First-principles data

When tetragonal W3MoGeSi7 (I4mm) is calculated with DFT-PBEsol, the N(E) within ~0.4 eV of E_F is 0.140 states/eV per atom.
When rhombohedral RhAl (R-3m) (in the CoAl lattice) is calculated with DFT-PBEsol, the stiffness matrix element C13 is 263.9 GPa, the stiffness matrix element C33 is 595.6 GPa and the stiffness matrix element C44 is 102.9 GPa.
We ran DFT-PBEsol on a nanosheet of ordered AlSe0.5S0.5 (in-plane strain: +0.75%, biaxial) and found that its E_strain is 0.760 meV atom⁻¹ and its mean in-plane 2D stress (positive = tensile) is 0.739 N/m.
When monoclinic Na3VP2O8 (C2/c) is calculated with PBE+U, the magnetization M is 0.14 Bohr magnetons per atom.
When monoclinic TiTa3Nb2C3 (Cm) (biaxially strained by +2% in the (001) plane) is calculated with PET-OMat-S (machine-learned potential), the E_strain is 15.48 meV atom⁻¹ and the average of the two in-plane principal stresses (tension taken as positive) is 8.575 GPa.
In the lab, Fe3Se4 (C2/m) shows b = 3.53 Å (diffraction, on the paper's own axes). In the lab, Fe3Se4 (monoclinic, pseudo NiAs type, C2/m) shows a density of 6.52 g/cm³ (powder, 293 K, X-ray density from cell, neutron diffraction). When monoclinic Fe3Se4 (C2/m) (treated as non-magnetic) is calculated with DFT-PBEsol (remark: doubtful), the lattice parameter a is 11.51 angstrom, the b is 3.491 angstrom, the lattice parameter c is 5.937 angstrom and the mass per unit volume is 7.661 g/cm^3.
When orthorhombic Ca2YTaF12 (C222) is calculated with DFT-PBEsol, the cell volume per atom is 13.0 Å³ per atom.
When tetragonal Hf2NbN3 (I4/mmm) (ε_[001] = +2.4%, uniaxial) is calculated with DFT-r2SCAN, the computed electronic band gap is 0.00 eV.